r²SCAN+rVV10 predicts that hexagonal SnZnS2 (P63mc) has an atomic volume of 23 Å3/atom.
r²SCAN predicts that tetragonal ZrHfTa3Co (I4/mmm) has an atomic volume of 18 Å3/atom.
GGA-PBEsol predicts that cubic HfTaIr6 (Fm-3m) has an atomic volume of 15 Å3/atom.
r²SCAN predicts that cubic BaPbHfZrO6 (F-43m) has an atomic volume of 14 Å3/atom.
GGA-PBEsol gives SrSnSeS (Cm) an atomic volume of 27 Å3/atom.
GGA-PBEsol predicts that monoclinic SrAlP2O8 (C2/m) has an atomic volume of 12 Å3/atom.
r²SCAN predicts that Sr2CN2F2 (P-3m1) has an atomic volume of 17 Å3/atom.
r²SCAN+SOC predicts that tetragonal Ti2Bi (I4/mmm) has an atomic volume of 20 Å3/atom.
r²SCAN gives monoclinic Ta3Nb5N12 (Pm) an atomic volume of 10 Å3/atom.
HSE gives monoclinic K2LaBiSe4 (P2/m) an atomic volume of 32 Å3/atom.
r²SCAN predicts that monoclinic Ta3WC4 (C2/m) has an atomic volume of 11 Å3/atom.
r²SCAN gives GdCo2B2 (I4/mmm) an atomic volume of 12 Å3/atom.
GGA-PBEsol gives SnPb2CdTe4 (P2/m) an atomic volume of 31 Å3/atom.
GGA-PBEsol predicts that ZnO (I4cm) has an atomic volume of 13 Å3/atom. Experiment gives ZnO (P63mc) a volume of 11.90 Å³/atom (298 K, diffraction).
PET-OMAD-S (machine-learned potential) predicts that triclinic copper zinc silicon selenide (P1) has an atomic volume of 21 Å3/atom.
GGA-PBEsol gives orthorhombic In8Bi4SeS3 (C222) an atomic volume of 26 Å3/atom.
r²SCAN-L predicts that hexagonal MgPdGa (P-62m) has an atomic volume of 16 Å3/atom.
PET-OMat-S (machine-learned potential) gives tetragonal YbCuAs2 (P4/nmm) an atomic volume of 18 Å3/atom. As measured, it has a volume of 17.98 Å³/atom (diffraction).
rev-vdW-DF2 predicts that monoclinic Bi4Se4TeS (C2/m) has an atomic volume of 29 Å3/atom.
MACE-MPA-0 (machine-learned potential) predicts that orthorhombic KTlHgSnTe4 (I222) has an atomic volume of 36 Å3/atom.
PET-OMat-S (machine-learned potential) gives monoclinic Al4PSb3 (Cm) an atomic volume of 28 Å3/atom.
PET-OMAD-S (machine-learned potential) predicts that tetragonal mercury(II) sulfide (P42/mnm) has an atomic volume of 27 Å3/atom. As measured, HgS (F-43m) has a volume of 25.05 Å³/atom (diffraction).
PET-OMat-S (machine-learned potential) predicts that tetragonal SrGaAlS4 (P4/nbm) has an atomic volume of 24 Å3/atom.
HSE predicts that monoclinic Ca2LaTaO6 (C2/m) has an atomic volume of 14 Å3/atom.
GGA-PBEsol gives ScAsTe (Pnma) an atomic volume of 22 Å3/atom.
GGA-PBEsol gives tetragonal Sr2Ca (I4/mmm) an atomic volume of 48 Å3/atom.
r²SCAN predicts that orthorhombic Mg2MnGaN4 (Pmn21) has an atomic volume of 12 Å3/atom.
SevenNet-0 (machine-learned potential) gives trigonal Ba2SrSb2 (P-3m1) an atomic volume of 44 Å3/atom.
r²SCAN gives K2CuVS4 (Fddd) an atomic volume of 25 Å3/atom.
r²SCAN gives BaHCl2 (P2/m) an atomic volume of 25 Å3/atom.
MACE-MPA-0 (machine-learned potential) gives tetragonal U2Co2In (P4/mbm) an atomic volume of 18 Å3/atom.
GGA-PBEsol predicts that monoclinic Ta2Pd4Ag2Hg (Cm) has an atomic volume of 16 Å3/atom.